Simulation summary

Ba<sub>3</sub>Zn<sub>3</sub>N<sub>4</sub> (P-1) by r2SCAN -> enthalpy of formation -0.4 eV per atom
Co<sub>2</sub>GaF<sub>7</sub> (P2<sub>1</sub>/c) by r2SCAN+U -> V/N 11 Å³/atom
Hf<sub>12</sub>W<sub>3</sub>Ir<sub>49</sub> (Fm-3m) by r2SCAN -> enthalpy of formation -0.7 eV per atom
Ba<sub>2</sub>Sr<sub>2</sub>BeO<sub>5</sub> (P-1) by r2SCAN+rVV10 -> enthalpy of formation -2.9 eV per atom
Cu<sub>3</sub>WO<sub>5</sub> (Amm2) by r2SCAN+U -> maximum atomic magnetic moment μ<sub>max</sub> 0.56 μ_B, saturation magnetic polarisation J<sub>s</sub> 0.00 T, energetic preference for ferromagnetism over the lowest-lying alternative ordering -15 meV per magnetic atom
Ta2NiO4Se2 (P-1) by r2SCAN+rVV10 -> V/N 16 Å³/atom
ScIn<sub>4</sub>N<sub>5</sub> (P3m1) by r2SCAN -> ρ 6.23 g/cm3, decomposition energy ΔE<sub>d</sub> (compound minus competing phases) 55 meV/atom, cohesive energy E<sub>c</sub> 4.22 eV per atom
Fe<sub>2</sub>Ga<sub>2</sub>Te<sub>5</sub> (Pmmn) by r2SCAN+rVV10 -> enthalpy of formation -0.1 eV per atom
LiO3 (Imm2) by r2SCAN -> V/N 10 Å³/atom; vs experimental value: volume = 9.78 Å³/atom (diffraction)
CuMnOSe (P4/nmm) by r2SCAN+rVV10 -> ρ 5.21 g/cm3, decomposition energy ΔE<sub>d</sub> (compound minus competing phases) 82 meV/atom, cohesive energy E<sub>c</sub> 4.33 eV per atom, D(E<sub>F</sub>) 0.38 per eV per atom
Hf<sub>4</sub>S<sub>5</sub> (Pm) by r2SCAN+rVV10 -> magnetic moment 0.0 μ_B/atom
Ba3Sb2 (I-42d) by r2SCAN+rVV10 -> V/N 43 Å³/atom